Simulation summary

| formula | symmetry | system | functional | remark | highest zone-center phonon frequency [cm⁻¹] | experiment |
|---|---|---|---|---|---|---|
| C2Si3Sn5 | R3m | - | GGA-PBEsol | without LO-TO splitting | 653 | - |
| KNaAsH | P3m1 | on the lattice of KNaPH | r2SCAN+D3(BJ)-ATM | without LO-TO splitting | 1986 | - |
| LaBiAl2O6 | Imm2 | - | SevenNet-0 (machine-learned potential) | without LO-TO splitting | 721 | - |
| Cu3V | Pm-3m | - | HISS | without LO-TO splitting | 247 | - |
| MgZnSSe | P-4m2 | +3% biaxial strain in the (001) plane, other dimensions held | r2SCAN+D4 | without LO-TO splitting | 360 | - |
| Ag2SiSe3 | Cmc21 | - | r²SCAN | without LO-TO splitting | 450 | - |
| InPd | Pm-3m | -2% biaxial strain in the (111) plane | HSE | without LO-TO splitting | 158 | - |
| BiCoZr | F-43m | - | r²SCAN | without LO-TO splitting | 218 | - |
| Al2Na2SSe3 | C2 | - | PET-OMAD-S (machine-learned potential) | without LO-TO splitting | 422 | - |
| Au2Mg3Sc3 | P-62m | - | PET-OMat-S (machine-learned potential) | without LO-TO splitting | 258 | - |
| InGaBP3 | P3m1 | - | MACE-MPA-0 (machine-learned potential) | without LO-TO splitting | 593 | - |
| Ga4As2BiP | I-4 | - | vdW-DF2 | without LO-TO splitting | 277 | - |
| NbSiW | Pnma | - | HSE | without LO-TO splitting | 462 | - |
| Cd3BiClI2 | Pm | - | GGA-PBEsol | without LO-TO splitting | 195 | - |
| SrSi2-type BaSi2 | - | -2% biaxial strain in the (111) plane | r²SCAN | without LO-TO splitting | 382 | BaSi2 (orthorhombic, Pnma): highest zone-centre phonon = 486 cm⁻¹ (film, Raman microscopy) |
| Cd3SnS3Te | R3m | on the lattice of Cd3ZnS3Te | PET-OMAD-S (machine-learned potential) | without LO-TO splitting | 278 | - |